First-principles data

Nb$_{2}$Si$_{3}$C$_{3}$Sn$_{2}$ (P3m1) was studied in optB88-vdW, where its mean density of states in a window of roughly ±0.2 eV centred on E$_{F}$ equals 0.663 states/eV per atom.
Ga$_{6}$La (Pm$\bar{3}$m) was studied in GGA-PBEsol (remark: doubtful: the average over energy may be far from the value at the Fermi level itself, and can even change the other way), where its mean density of states in a window of roughly ±0.2 eV centred on E$_{F}$ equals 1.830 states/eV per atom.
WNbS$_{4}$ (Cm) was studied in optB88-vdW, where its mean density of states in a window of roughly ±0.2 eV centred on E$_{F}$ equals 0.462 states/eV per atom.
Ru$_{2}$Gd (Fd$\bar{3}$m) (biaxially strained by -2.4% in the (001) plane) was studied in WC, where its mean density of states in a window of roughly ±0.2 eV centred on E$_{F}$ equals 1.075 states/eV per atom, its spin polarization near the Fermi level equals 10.37 % and its largest single-site spin moment (m$_{max}$) equals 6.968 μ_B.
Within PW91, WO$_{2}$Cl (P4/mmm) is found to have a mean density of states in a window of roughly ±0.2 eV centred on E$_{F}$ of 0.399 states/eV per atom and a ⟨v$_{F}$⟩ of 5.706 10⁵ m/s.
When Ni (Fm-3m) is measured, the ordered moment is 0.62 μB (for Ni, neutron scattering). hcp Ni (P6$_{3}$/mmc) was studied in revPBE, where its mean density of states in a window of roughly ±0.2 eV centred on E$_{F}$ equals 2.104 states/eV per atom, its spin polarization near the Fermi level equals -84.01 % and its largest single-site spin moment (m$_{max}$) equals 0.675 μ_B.
Within GGA-PBEsol, Cd3Al (I4/mmm) (at 8 GPa) is found to have a mean density of states in a window of roughly ±0.2 eV centred on E$_{F}$ of 0.339 states/eV per atom and a ⟨v$_{F}$⟩ of 13.72 10⁵ m/s.
SnVSe$_{4}$ (P$\bar{3}$m1) (in the VSnS$_{4}$ lattice) was studied in PBE+D3(BJ), where its mean density of states in a window of roughly ±0.2 eV centred on E$_{F}$ equals 0.365 states/eV per atom, its spin polarization near the Fermi level equals 27.63 % and its largest single-site spin moment (m$_{max}$) equals 1.005 μ_B.
Within rev-vdW-DF2, L10 CuAu is found to have a mean density of states in a window of roughly ±0.2 eV centred on E$_{F}$ of 0.286 states/eV per atom.
Within PBE+U, AlRuLa$_{2}$O$_{6}$ (P4/mmm) is found to have a mean density of states in a window of roughly ±0.2 eV centred on E$_{F}$ of 0.357 states/eV per atom.
Within GGA-PBEsol, NbW2CN2 (P3m1) is found to have a mean density of states in a window of roughly ±0.2 eV centred on E$_{F}$ of 0.310 states/eV per atom, a polarization-averaged intraband plasma energy of 4.363 eV, an intraband plasma energy for polarisation parallel to the basal plane of 4.609 eV, an unscreened plasma frequency along c of 3.824 eV, a direction-averaged ρλ of 13.03 10⁻¹⁶ Ω m² and a ρλ perpendicular to the c-axis of 12.04 10⁻¹⁶ Ω m².
In the lab, Fe (Im-3m) shows an ordered moment of 2.18 μB (for Fe, spin moment, 3d plus 4s, neutron diffraction). alpha-Fe was studied in revPBE, where its mean density of states in a window of roughly ±0.2 eV centred on E$_{F}$ equals 0.981 states/eV per atom, its ⟨v$_{F}$⟩ equals 3.819 10⁵ m/s, its spin polarization near the Fermi level equals 43.87 % and its largest single-site spin moment (m$_{max}$) equals 2.283 μ_B.